formula, space group, case, method, remark, result, experimental value
Ca2SnTe3, Immm, -, HISS, -, theoretical band gap 1.7 eV, -
Si2C, "I-4m2, No. 119", "(100) surface, slab thickness = 8.1 Å", DFT-LDA, -, density of states within about 0.2 eV of the Fermi level 0.177 states/eV per atom, -
Hg3Zn2Te5, "C2, No. 5", "Cd substituting for Hg (site 2 of 2), 1/9 substitution", r2SCAN meta-GGA, -, lattice constant a 14.21 Å; lattice constant b 6.390 Å; lattice constant c 10.05 Å; mean distance from the doped site to its 4 nearest neighbours 2.833 Å; change in volume per atom -0.005 %, -
Ti2PSe2, "R-3m, No. 166", "2D form, number of layers: 1", DFT-LDA, doubtful: it includes the strain energy of another functional's geometry, formation energy -1.2 eV per atom, -
Rb2CaZn2Se2S2, Cm, -, HSE06 hybrid DFT, -, shear modulus (Hill average) 16.35 GPa; Young's modulus (Hill average) 40.92 GPa; energy of mixing from Rb2CaZn2Se4 and Rb2CaZn2S4 in the C2/m structure 4.836 meV/atom; Poisson's ratio (Hill average) 0.252; longitudinal speed of sound in a polycrystal 3.584 km/s; transverse speed of sound in a polycrystal 2.064 km/s, -
Sc8Au6InSn, "C2/m, No. 12", -, PET-OMAD-S (machine-learned potential), -, formation energy -0.8 eV per atom, -
Mo2Ir3B5, "Imm2, No. 44", "neutral C interstitial, 50-atom host supercell, chemical potentials taken from the elemental phases", rev-vdW-DF2, doubtful: it includes the strain energy of another functional's geometry, formation energy 3.4 eV, -
kesterite-type Cu2ZnGeS4, -, "As substituting for Ge, 1/4 substitution", HSE06 hybrid DFT, doubtful: it includes the strain energy of another functional's geometry, substitution energy 2.1 eV, -
LaAuS2, "Pmma, No. 51", "(001) surface, slab thickness = 11.5 Å", GGA-PBEsol, -, electron affinity 3.7 eV, -
Hf2ZrTi2S10, P3m1, "Fe substituting for Ti (site 1 of 2), 1 in 6", r²SCAN+rVV10, -, lattice constant a 3.567 Å; lattice constant c 28.80 Å; mean distance from the doped site to its 6 nearest neighbours 2.438 Å; change in volume per atom -0.531 %, -
Ba2CaTaO6, C2/m, "Na substituting for Ca, 1 in 4", PET-MAD-S 1.6 (machine-learned potential), -, substitution energy 5.3 eV, -
Mg2Pd, I4/mcm, "(100) surface, 6.3 Å film", r²SCAN+SOC, doubtful: it includes the strain energy of another functional's geometry, surface energy 1.3 J/m², -
Pt2Cu, "P3m1, No. 156", "neutral Pt vacancy defect (site 1 of 4), in the platinum-rich limit, using a cell of 36 atoms", MS-B86bl, doubtful: it includes the strain energy of another functional's geometry, formation energy 1.6 eV, -
Co4NiVS8, "R3m, No. 160", "neutral Ni on the S site (next to 4 Co), 28-atom host supercell, chemical potentials taken from the elemental phases", GGA-PBEsol, -, formation energy 3.1 eV, -
tetragonal BaO2, -, "Si substituting for O, 1/16 substitution", DFT-LDA, -, net spin moment of the cell 2 μB; largest spin moment on one atom 0.376 μB, -
W7Ag, "Cmmm, No. 65", "(100) surface, slab thickness = 7.9 Å", HISS, -, theoretical band gap 0.0 eV, -
double perovskite Bi2MnNiO6, "P21/c, No. 14", -, optPBE-vdW, -, largest spin moment on one atom 2.798 μB, -
Cs2Pb2STe2, "C2/m, No. 12", "(010) surface, slab thickness = 13.1 Å", r2SCAN meta-GGA, -, electron affinity 2.1 eV, -
Cs2FeF6, "P-3m1, No. 164", "(11-20) surface, slab thickness = 9.1 Å", r2SCAN meta-GGA, -, mean distance to the nearest neighbour 2.080 Å; distance between the film's outermost nuclei 8.546 Å; shortest distance between two atoms 1.751 Å, -
BaCo2Ga9, "P6/mmm, No. 191", "neutral Ga vacancy defect (2-fold site), 24-atom host supercell, chemical potentials taken from the elemental phases", r²SCAN+SOC, -, formation energy 1.9 eV, -
Ba2InO3F, "P4/nmm, No. 129", "(100) surface, slab thickness = 6.2 Å", GGA-PBEsol, -, surface energy 0.8 J/m², -
Cr2AgS4, "I41/amd, No. 141", "neutral He interstitial, supercell size: 28 atoms", HSE06 hybrid DFT, "doubtful: the cell, or its vacuum, may be too small for this result", net spin moment of the cell 22 μB, -
YIr2B2, "Fddd, No. 70", "(010) surface, slab thickness = 6.9 Å", r²SCAN+SOC, doubtful: it includes the strain energy of another functional's geometry, surface energy 2.0 J/m², -
Ba2CaCu2ZnO6, "P4/mmm, No. 123", "(101) surface, slab thickness = 7.3 Å", GGA-PBEsol, -, work function 3.9 eV, -
InGaAl6Sb8, "Cm, No. 8", -, GGA-PBEsol, -, mean distance from In to its 4 nearest neighbours 2.780 Å; mean distance from Ga to its 4 nearest neighbours 2.650 Å, -
hP12-WB2, P63/mmc, -, DFT-LDA, -, density of states within about 0.4 eV of the Fermi level 0.265 states/eV per atom, -
Zr2Cu2GeSiP2, "P-4m2, No. 115", "neutral P on the Cu site (site 2 of 2), supercell size: 32 atoms", MS-PBEl, -, density of states within about 0.4 eV of the Fermi level 0.263 states/eV per atom, -
YAB (YAl3B4O12), R32, "Zn substituting for Al, 1 in 6", HSE06 hybrid DFT, -, theoretical widest gap near the Fermi level 6.389 eV; theoretical gap between filled and empty levels 0.357 eV; net spin moment of the cell 1 μB; largest spin moment on one atom 0.215 μB, undoped YAl3B4O12 (R32): optical gap = 7.29 eV (vacuum-ultraviolet transmission cutoff)
Al2NP, Cm, "(010) surface, 8.7 Å film", HSE06 hybrid DFT, -, ionization energy 5.8 eV, -
TaOI2, -, 2D form, HSE06 hybrid DFT, -, theoretical widest gap near the Fermi level 1.815 eV; theoretical gap between filled and empty levels 1.815 eV, -
TiPt4Se8Te2, P3m1, "neutral Cu interstitial, 45-atom cell", TASK, -, density of states within about 0.4 eV of the Fermi level 0.279 states/eV per atom; spin polarisation near the Fermi level 32.94 %; net spin moment of the cell 1.181 μB; largest spin moment on one atom 0.552 μB, -
Hf2ZrTiSe8, "C2/m, No. 12", "2D form, number of layers: 1", DFT-LDA, -, ionization energy 5.6 eV, -